{"compound": "Pt4Sb", "space_group": "I4/m", "method": "HSE06", "minimum optical phonon frequency ω_min at the Γ point (imaginary modes negative) [cm^-1]": 62.35}
{"compound": "LaCo2B2", "space_group": "I4/mmm", "method": "HSE06", "remark": "without LO-TO splitting", "ω_max(Γ) [cm^-1]": 615}
{"compound": "LiBiSSe", "space_group": "R3m", "method": "PBEsol", "elastic tensor component C13 [GPa]": 25.08, "elastic tensor component C33 [GPa]": 62.88, "elastic tensor component C44 [GPa]": 22.73, "Hill-averaged Poisson ratio": 0.256, "vL (polycrystal) [km s⁻¹]": 3.563, "polycrystalline transverse sound velocity [km s⁻¹]": 2.041}
{"compound": "NaAgGa2Te4", "space_group": "I-4", "system": "-1.5% biaxial strain in the (001) plane", "method": "HSE06", "cell parameter a [angstrom]": 6.558, "unit cell dimension c [angstrom]": 12.04, "ρ_calc [g/cm^3]": 5.009, "average nearest-neighbour interatomic distance [angstrom]": 2.699, "smallest first-neighbour distance of tellurium [angstrom]": 2.627, "longest Te bond length in the first coordination shell [angstrom]": 2.975}
{"compound": "Fe2Co", "space_group": "I4/mmm", "system": "at 12 GPa", "method": "HSE06", "minimum optical phonon frequency ω_min at the Γ point (imaginary modes negative) [cm^-1]": 272.3}
{"compound": "La4Au3Li", "space_group": "P4/mmm", "method": "PBEsol+SOC", "N(E) within ~0.2 eV of EF [states/eV per atom]": 0.948}
{"compound": "Ti3Zn2Sn", "space_group": "P4/mmm", "method": "vdW-DF3-opt2", "N(E) within ~0.2 eV of EF [states/eV per atom]": 0.947}
{"compound": "WPt3", "space_group": "Pm-3m", "method": "HSE06", "mean atomic volume [A^3/atom]": 15.2}
{"compound": "TaNiSi", "space_group": "P-62m", "method": "optB86b-vdW", "ΔEf [eV per atom]": -0.58}
{"compound": "ZrNH", "space_group": "F-43m", "method": "GLLB-SC", "computed band-gap energy [eV]": 3.43}
{"compound": "Be2Zn3SSe4", "space_group": "R3m", "system": "at 6 GPa", "method": "r2SCAN", "mean atomic volume [A^3/atom]": 18.5}
{"compound": "Ta3ZrC4", "space_group": "Pmmm", "method": "LDA", "N(E) within ~0.2 eV of EF [states/eV per atom]": 0.321}
{"compound": "NbV3Pt6Zn2", "space_group": "I4mm", "method": "PBEsol", "vL (polycrystal) [km s⁻¹]": 5.116, "polycrystalline transverse sound velocity [km s⁻¹]": 2.795, "θD from elastic constants [K]": 383.1}
{"compound": "CrW2", "space_group": "C2/m", "system": "on the lattice of VW2", "method": "HSE06", "N(E) within ~0.2 eV of EF [states/eV per atom]": 0.372}
{"compound": "zinc molybdate", "space_group": "P2_1/c", "system": "-1% biaxial strain in the (001) plane", "method": "r2SCAN", "remark": "without LO-TO splitting", "ω_max(Γ) [cm^-1]": 1010, "measured": "unstrained ZnMoO4 (P2/c): highest zone-centre phonon 878 cm⁻¹ (powder, FT-Raman)"}
{"compound": "RbNaTiO3", "space_group": "Cmcm", "method": "PBEsol", "CBM effective mass [m0]": 1.55}
{"compound": "Cs2PtCl2Br2", "space_group": "Pmm2", "system": "-3% biaxial strain in the (001) plane, other dimensions held", "method": "HSE06", "minimum optical phonon frequency ω_min at the Γ point (imaginary modes negative) [cm^-1]": 49.88}
{"compound": "Pb2MgCrO6", "space_group": "I4/m", "method": "r2SCAN", "N(E) within ~0.2 eV of EF [states/eV per atom]": 0.100}
{"compound": "RbMgTeI", "space_group": "P3m1", "method": "r2SCAN", "hole effective mass mh* harmonically averaged over directions [m0]": 0.545}
{"compound": "Ba2V2Se2OF2", "space_group": "I4/mmm", "method": "MACE-MPA-0 (machine-learned potential)", "remark": "not the ground state", "elastic tensor component C44 [GPa]": 51.89, "Hill-averaged Poisson ratio": 0.268, "vL (polycrystal) [km s⁻¹]": 5.184, "polycrystalline transverse sound velocity [km s⁻¹]": 2.917, "θD from elastic constants [K]": 353.8}
{"compound": "Ag2HgBr2I2", "space_group": "P1", "system": "+0.75% biaxial strain in the (010) plane", "method": "revM11", "computed band-gap energy [eV]": 6.69}
{"compound": "Fr2GeCl4", "space_group": "I4/mmm", "method": "PBEsol", "remark": "without LO-TO splitting", "ω_max(Γ) [cm^-1]": 185}
{"compound": "KAg2SbSe4", "space_group": "I-42m", "method": "BEEF-vdW", "computed band-gap energy [eV]": 0.00}
{"compound": "CaF2-type nickel disilicide", "method": "HISS", "mean atomic volume [A^3/atom]": 12.7, "measured": "volume 13.17 Å³/atom (diffraction)"}